First-principles data

Formula & Space group & System & Method & Remark & Result & measured \\
\hline
ordered CdS$_{0.25}$Te$_{0.75}$ & Cm & - & PET-OMat-S (machine-learned potential) & - & lowest optical phonon at the zone centre (negative if imaginary) 28.04 cm⁻¹ & - \\
CsRb2I3 & P-3m1 & - & RPA@r2SCAN & - & formation energy -1.89 eV per atom & - \\
B$_{5}$P$_{2}$As$_{2}$Sb & R3m & - & r2SCAN & without LO-TO splitting & highest zone-center phonon frequency 794 cm⁻¹ & - \\
CaCrMnP$_{2}$ & I-4m2 & +3% biaxial strain in (100), no Poisson relaxation & BLYP & - & density of states within about 0.2 eV of the Fermi level 0.633 states/eV per atom; spin polarisation near the Fermi level -24.02 %; largest spin moment on one atom 1.638 μB & - \\
KMgPCl6 & P312 & +2.4% biaxial strain in the (10-10) plane & r2SCAN+D4 & - & calculated band gap 3.44 eV & - \\
CdAs$_{2}$PbO$_{6}$ & R3 & - & HSE06 & - & calculated band gap 2.14 eV & - \\
3R-tantalum disulfide & - & -2% strain applied along the [0001] axis & LDA & - & volume 18.0 Å³ per atom & unstrained TaS2 (Fmm2): volume = 35.06 Å³/atom (diffraction) \\
Ge7Si3 & R3m & - & BEEF-vdW & - & volume 22.9 Å³ per atom & - \\
In$_{4}$BSb$_{5}$ & R3m & - & r2SCAN+SOC & - & density of states within about 0.2 eV of the Fermi level 0.069 states/eV per atom & - \\
Ga$_{2}$NAs & R3m & P = 6 GPa & r2SCAN & - & density of states within about 0.2 eV of the Fermi level 0.103 states/eV per atom; resistivity times mean free path, ρλ (mean over directions) 54.29 10⁻¹⁶ Ω m²; resistivity times mean free path, ρλ (in the basal plane) 43.91 10⁻¹⁶ Ω m² & - \\
BiMoN$_{3}$ & Pmc2$_{1}$ & - & LDA & - & mean electron effective mass 0.97 electron masses & - \\
ordered MgS$_{0.8}$Se$_{0.2}$ & R3m & - & PBEsol & - & calculated band gap 2.61 eV & - \\
ordered HgSe$_{0.6}$Te$_{0.4}$ & R3m & - & HSE06 & - & formation energy -0.29 eV per atom & - \\
CdAt2 & R-3m & at 0.5 GPa & PET-MAD-S 1.6+D3(BJ) (machine-learned potential) & without LO-TO splitting & highest zone-center phonon frequency 124 cm⁻¹ & - \\
cubic perovskite calcium ferrate(IV) & - & - & r2SCAN & - & volume 10.5 Å³ per atom & - \\
Zr2AuCu & P4/mmm & - & PBEsol & - & volume 18.1 Å³ per atom & - \\